Computed values

Al4PAs2Sb (Amm2) by DFT-PBEsol → calculated band-gap energy 0.63 eV
cubic AlLaO3 (Pm-3m) by r²SCAN0+D4 → calculated band-gap energy 5.97 eV; vs measured: AlLaO3 (R-3c): band gap 5.6 eV (single crystal, optical measurement)
Mn6ZnHgCN (P4mm), 1 + 1 superlattice by DFT-PBE → calculated band-gap energy 0.00 eV
LiNbNCl (P-6m2) by r²SCAN+rVV10 → calculated band-gap energy 0.00 eV
MoS2, nanosheet, two layers, parallel, S over a hollow by rev-vdW-DF2 → calculated band-gap energy 1.18 eV
Co3SiGe (P3m1, no. 156), 2 + 2 superlattice by DFT-PBE → calculated band-gap energy 0.00 eV
paraelectric NbLiO3 by DFT-PBE → calculated band-gap energy 2.51 eV; vs measured: NbLiO3 (trigonal, R3c): band gap 4.0 eV
Sn4CuAu3 (P2/m, no. 10) by PBE+D3(BJ) → calculated band-gap energy 0.00 eV
HfVO4 (P-421m), 2 + 2 superlattice by DFT-r2SCAN → calculated band-gap energy 0.00 eV
TiTe2, nanosheet, two layers, parallel, Te over a deeper Te by PBE+D3(BJ) → calculated band-gap energy 0.00 eV
BaAgBi (P63/mmc) by RPBE → calculated band-gap energy 0.00 eV
InTe, nanosheet by PBE+D3 → calculated band-gap energy 1.64 eV
BiSbTe3, sheet by PBE+D3(BJ) → calculated band-gap energy 0.82 eV
Nb2LiNaO6 (R3, no. 146) by DFT (LDA) → calculated band-gap energy 3.11 eV
ordered Ta0.5Nb0.5N (P321, no. 150) by DFT (LDA) → calculated band-gap energy 0.00 eV
MoTe2, nanosheet, two layers, turned 180°, Te over a hollow by HSE06@PBE (remark: doubtful: the step to a band edge, which was taken from another method's bands, may not hold here) → calculated band-gap energy 1.51 eV
SnPdNiAg (P3m1, no. 156) by WC → calculated band-gap energy 0.00 eV
Zn2MgCdSe2S2 (P3m1, no. 156), 2 + 2 superlattice by PBE0@PBE → calculated band-gap energy 3.19 eV
wurtzite InAs (P63mc) by PBEsol0 → calculated band-gap energy 0.67 eV; vs measured: InAs (wurtzite, P63mc): band gap 0.48 eV (nanostructure, 10 K, polarized photocurrent spectroscopy)
GaNi6Ge (P4/mmm, no. 123), 1 + 1 superlattice by DFT-PBE → calculated band-gap energy 0.00 eV
GaNb6Sb (Pm-3, no. 200), 1 + 1 superlattice by rSCAN → calculated band-gap energy 0.00 eV
ordered In0.5Ga0.5Sb (P3m1, no. 156), 1 + 1 superlattice by DFT-PBEsol → calculated band-gap energy 0.00 eV; vs measured: In0.5Ga0.5Sb (alloy, F-43m): band gap 0.43 eV
WTe2, nanosheet, two layers, turned 180°, Te over a hollow by DFT-HSE06 → calculated band-gap energy 1.61 eV
cubic CsSnBr3 (Pm-3m) by DFT-r2SCAN → calculated band-gap energy 0.62 eV
WNbSe2S2 (P-6m2, no. 187), 4 + 4 superlattice by PW91 → calculated band-gap energy 0.00 eV
AlGa2BP4 (Pm, no. 6) by GW (G₀W₀@PBEsol) → calculated band-gap energy 1.38 eV
wurtzite GaP (P63mc) by DFT-HSE06 → calculated band-gap energy 2.10 eV; vs measured: GaP (wurtzite, P63mc): band gap 2.13 eV (nanostructure, 4 K)
ordered PbS0.5Se0.5 (P4/nmm, no. 129) by mBJ → calculated band-gap energy 0.89 eV; vs measured: PbS0.5Se0.5 (alloy, Fm-3m): band gap 0.33 eV (300 K)
InGaSeTe, sheet by PBE0@PBE → calculated band-gap energy 1.74 eV
MoTiSiGe (P-6m2, no. 187), 4 + 4 superlattice by DFT (LDA) → calculated band-gap energy 0.00 eV
PtPdSi2 (P21/m, no. 11), 3 + 3 superlattice by DFT-PBEsol → calculated band-gap energy 0.00 eV
SnSiCS, nanosheet, two layers, parallel, Sn over S by HSE03 (remark: doubtful: the gap is so narrow that the bands may be crossed or inverted) → calculated band-gap energy 0.08 eV